Calculated properties

IrNi5 (P-62m, hexagonal), +0.75% equibiaxial strain in (0001) by HSE => density of states within about 0.2 eV of the Fermi level 0.350 states/eV per atom, spin polarisation near the Fermi level -41.87 %, largest spin moment on one atom 0.995 μB
In4AsP3S8Se8 (C2, monoclinic) by GGA-PBEsol => volume 25.9 Å³/atom
InVO4 (I41/a, tetragonal), under +4.5% shear between [100] and [001] by GGA-PBEsol => energy relative to the unstrained cell 2.074 meV/atom, shear stress 1.348 GPa
Sr6CTeCl6 (P4/mmm), on the lattice of Ca6CTeCl6 by r²SCAN => mean distance to the nearest neighbour 2.749 Å, mean distance from the Sr site to its first shell of neighbours 2.825 Å
Cu2CrSe4 (I-42m, tetragonal), +1% uniaxial strain parallel to [001] by HSE => computed band gap 0.88 eV
B4AlP3As2 (Imm2, orthorhombic) by GGA-PBEsol => bulk modulus 134 GPa
S (P21/c, monoclinic) by vdW-DF => mean electron effective mass 1.58 m_e
Sc3RhCo2Ge3 (Amm2, orthorhombic) by r²SCAN => formation energy -0.79 eV/atom
tetrabasic lead sulfate (Pb5SO8), -2% equibiaxial strain in (001) by GGA-PBEsol => energy relative to the unstrained cell 2.797 meV/atom, mean in-plane stress, positive in tension -1.339 GPa
Hf2Ni2AlAs (I-42d, tetragonal) by PBEsol+DMFT => computed band gap 0.40 eV
ordered Ta0.5Nb0.5P (Pc, monoclinic) by PBEsol+DMFT => largest lasting moment of a d shell in the paramagnet 0.072 μB, largest instantaneous moment of a d shell 1.713 μB, mass enhancement of the quasiparticles 1.042
CSe (Pnma, orthorhombic), pressurized to 0.5 GPa by evGW0@PBEsol => computed smallest direct gap 5.153 eV
SbB3P3As (Cm, monoclinic), with the lattice vectors of AlB3P3As by DFT-LDA => density of states within about 0.2 eV of the Fermi level 0.185 states/eV per atom
Y3MnAl3SiGe (P-6, hexagonal), ferromagnetic by HISS => density of states within about 0.4 eV of the Fermi level 0.308 states/eV per atom, spin polarisation near the Fermi level 10.07 %, largest spin moment on one atom 3.830 μB
PrAuAl3 (I4mm, tetragonal) by GGA-PBEsol => spin polarisation near the Fermi level 82.12 %, largest spin moment on one atom 2.073 μB
VSe (P63/mmc, hexagonal), +1.6% uniaxial strain parallel to [1-100] by r²SCAN (remark: not the ground state) => lattice constant a 3.830 Å, lattice constant c 6.174 Å, density 5.560 g/cm³, mean distance to the nearest neighbour 2.682 Å, shortest distance from Se to its first shell of neighbours 2.682 Å, longest distance from Se to its first shell of neighbours 2.698 Å; vs experiment: unstrained VSe (B8_1, P63/mmc): a = 3.66, c = 5.988 Å
Mg2Ge5ZnO8 (P4mm), at 0.5 GPa by r2SCAN+rVV10 => lattice constant a 3.727 Å, lattice constant c 15.45 Å, density 4.682 g/cm³, mean distance to the nearest neighbour 2.021 Å, shortest distance from O to its first shell of neighbours 1.899 Å, longest distance from O to its first shell of neighbours 2.121 Å
γ-MnO2 (C2/m) by r²SCAN (remark: not the ground state) => shear modulus (Hill average) 78.08 GPa, Young's modulus (Hill average) 204.6 GPa, largest spin moment on one atom 2.651 μB, Poisson's ratio (Hill average) 0.310, longitudinal speed of sound in a polycrystal 7.543 km/s, transverse speed of sound in a polycrystal 3.959 km/s; vs experiment: MnO2 (P42/mnm): ordered moment = 2.34 μB (for Mn)
DyHgPb (F-43m) by r²SCAN => net magnetic moment 1.51 μB/atom
AgBC4N4 (P-43m, cubic) by PET-OMat-S (machine-learned potential) => volume 19.2 Å³/atom
Nb4CrCuB4 (P4/m, tetragonal) by r²SCAN (remark: doubtful: it includes the strain energy of another functional's geometry) => formation energy -0.61 eV/atom
C3H3N7S3 (P-1, triclinic), pressurized to 1.5 GPa by HISS => computed smallest direct gap 1.851 eV
Rh2RuAl4 (R3m, rhombohedral), +2% equibiaxial strain in (0001) by HISS => computed band gap 0.00 eV
CoAg2Cu2 (I4/mmm) by GGA-PBEsol => volume 13.3 Å³/atom